Simulation summary

Within LC-ωPBE+SOC, Ba2Sc2O5 in P4/mmm is found to have a computed smallest direct gap of 8.108 eV.
Within LC-ωPBE, Pb2GeTe2F2 in P-4m2 (using the Ba2GeTe2F2 cell parameters) is found to have a computed smallest direct gap of 4.707 eV.
BaAl2SiSe6 in P1 was studied in hybrid DFT (HSE06), where its computed smallest direct gap equals 3.451 eV.
As measured, unstrained YN (Fm-3m) has a smallest direct gap of 1.45 eV (powder, optical absorption edge). Within DFT (PBEsol), YN in P63/mmc (+4.5% shear strain between [1-100] and [11-20]) is found to have a computed smallest direct gap of 0.866 eV.
thallium metaniobate in P4mm was studied in M05-2X, where its computed smallest direct gap equals 5.993 eV.
Within LC-ωPBE+SOC, LiHg2AlSe4 in I-4 (+1% biaxial strain in the (110) plane) is found to have a computed smallest direct gap of 6.077 eV.
When unstrained As2Te3 (monoclinic, C2/m) is measured, the band gap is 1.0 eV (0 K). Within HISS, β-diarsenic tritelluride (-1.6% equibiaxial strain in (0001)) is found to have a computed smallest direct gap of 0.738 eV.
Within sX-LDA, LiCa2AgBr6 in R3 (+3% uniaxial strain along [1-100]) is found to have a computed smallest direct gap of 4.360 eV.
elpasolite Rb2NaAlF6 was studied in HSE06@PBE, where its computed smallest direct gap equals 9.489 eV.
Within PBEsol+D3(BJ), Si4C3Ge in I-42m (remark: doubtful: the gap is so narrow that the bands may be crossed or inverted) is found to have a computed smallest direct gap of 0.077 eV.
Ba2LaNbO6 in C2/m was studied in EV93, where its computed smallest direct gap equals 3.480 eV.
In experiments on YTaO4 (C2/c), the band gap is 5.0 eV (transmittance). Within GW (G₀W₀@HSE06), M-yttrium orthotantalate is found to have a computed smallest direct gap of 6.557 eV.
LiCuSc2S4 in I-42m (using the LiCuSc2Se4 cell parameters) was studied in HSE12, where its computed smallest direct gap equals 3.233 eV.
Ca2PtSe in P4/mmm was studied in RS-DDH, where its computed smallest direct gap equals 1.581 eV.
Al2PSb in P-4m2 (+2% biaxial strain in the (110) plane) was studied in B3LYP, where its computed smallest direct gap equals 1.811 eV.
Rb2LaBiTe4 in P2/m was studied in r2SCAN+D4, where its computed smallest direct gap equals 1.903 eV.